| Crystal | Space group | Case | Method | Remark | Result | experiment |
|---|---|---|---|---|---|---|
| AgCuIn2S4 | I-4 | - | DD-r²SCANH with spin-orbit coupling | - | DD-r²SCANH Eg(min. direct) − Eg(fundamental) 0.00 eV | - |
| MgMnN2 | R-3m | - | r²SCAN+rVV10 | - | calculated minimum direct band gap 1.25 eV | - |
| B3Hf2 | Cmcm | sulfur interstitial (S_{i}) | r²SCAN | - | S–host binding energy for a single guest atom -3.00 eV; lattice volume expansion due to a single sulfur interstitial 19.3 Å³; ΔM_tot of the cell on adding one S atom 0.00 Bohr magnetons | - |
| KO2Sm | R-3m | - | HSE | 4f levels left out | calculated VBM–CBM gap 5.28 eV | - |
| Bi3CuLa5 | P63/mcm | - | r²SCAN | - | theoretical density 8.07 g/cc; formation energy with respect to competing phases 39 meV per atom; atomisation energy per atom 4.27 eV/atom; density of states at the Fermi energy 0.77 per eV per atom | - |
| Br4Pd4Te3 | P-1 | - | r²SCAN+rVV10 | - | bulk modulus B 24 GPa | - |
| CaF6Ge | Fm-3m | - | a hybrid's calculation of manganese's light (HSE06 ΔSCF on r²SCAN+U's structure, scaled to measurement) | - | Mn²⁺ emission energy 2.554 eV | - |
| F6InSc | R-3 | - | an optimally tuned hybrid with spin-orbit coupling | - | calculated VBM–CBM gap 11.55 eV | - |
| Ca2(CN2)F2 | P-3m1 | - | HSE | - | calculated VBM–CBM gap 5.35 eV | - |
| Zn16VW7O32 | C2 | - | r²SCANh | - | calculated VBM–CBM gap 0.00 eV | - |
| IrO6Sc3 | R-3 | silver interstitial (Ag_{i}) | the study of a defect (r²SCAN, against HSE06's band edges) | - | E_f(defect) at EF = (EV + EC)/2 for the most favorable chemical potentials 3.95 eV; interstitial E_f at EF = Eg/2 (elemental chemical potential) 3.95 eV | - |
| Ag2O4W | P-1 | - | HSE | - | calculated minimum direct band gap 3.07 eV; calculated E_gap with SO coupling 2.97 eV | Ag2O4W (Fd-3m): band gap 3.21 eV (powder, diffuse reflectance); Ag2O4W (β): optical gap 2.93 eV (powder, UV-vis diffuse reflectance) |